DFT results

PET-MAD-S 1.6 (machine-learned potential) predicts that a neutral Y interstitial in La5YAs6 (space group C2/m) (36-atom cell, from the pure elements) has a formation energy of 1.85 eV.
N12-SX predicts that the (010) surface plane of K2CaSn2S4 (space group C2/m, no. 12) (4.0 Å thick film) has an ionisation energy of 4.87 eV.
rVV10 gives UCuSb2 (space group P4/nmm, no. 129) a N(E) within ~0.4 eV of EF of 1.368 states/eV per atom, a spin polarization ratio near the Fermi energy of 75.99 % and a largest local spin magnetic moment μ_spin of 2.137 μ_B.
DFT-HSE06 gives Lu substituting for In in PdIn (space group Pm-3m) (1 in 16) a substitution energy E_sub of -1.17 eV.
DFT-PBEsol gives Sn_In in In4PAsSb2 (space group I-42m, no. 121) (1 out of 16) (remark: doubtful) a substitution energy E_sub of 0.31 eV.
DFT-PBEsol gives a thin film exposing the (101) face of Co3Ni2Al5 (slab thickness ca. 11 Å, Miller indices {510} in the underlying cubic lattice, Cu substitution at the outermost Al positions) a magnetic moment of 0.14 μ_B/atom.
DFT-r2SCAN gives ScVO4 (space group P2/c, no. 13) a volume of 10.2 Å3/atom. Experimentally, ScVO4 (I41/amd) has a volume of 11.72 Å³/atom (diffraction).
DFT-HSE06 gives the (0001) surface plane of TiMo4 (space group R-3m, no. 166) (13.6 Å thick film) (remark: doubtful: it includes the strain energy of another functional's geometry) a specific surface energy of 3.07 J m-2.
SOGGA gives O_F in a sheet of AcFBrI (1 out of 9) (remark: doubtful: it includes the strain energy of another functional's geometry) a substitution energy E_sub of 2.83 eV.
DFT (LDA) predicts that YTiPd6 (space group Pmm2) (remark: doubtful: it includes the strain energy of another functional's geometry) has a heat of formation of -0.67 eV/atom.
r2SCAN+D4 gives the (010) surface of CdZn2Se3 (space group Cc) (12.3 Å film) an ionisation energy of 5.91 eV.
DFT-PBEsol gives a neutral F vacancy in RuGaF6 (space group R-3) (32-atom cell) a cell spin magnetic moment of 5 μ_B and a largest local spin magnetic moment μ_spin of 1.550 μ_B.
optB86b-vdW predicts that the (010) surface plane of MgCdZnTe3 (space group Imm2, no. 44) (11.2 Å thick film) has a CBM depth below vacuum of 3.87 eV.
DFT-r2SCAN predicts that the (101) surface plane of Y5Au4Al (space group P4/mmm, no. 123) (13.9 Å thick film) has a WF of 3.54 eV.
r2SCAN+rVV10 predicts that Co_Si in orthorhombic MgSiN2 (space group Pna21, no. 33) (1 out of 8) has a cell spin magnetic moment of 5 μ_B and a largest local spin magnetic moment μ_spin of 2.923 μ_B.
EV93 predicts that an atomically thin sheet of InSbSeTe2 (remark: doubtful) has an ionisation energy of 5.04 eV.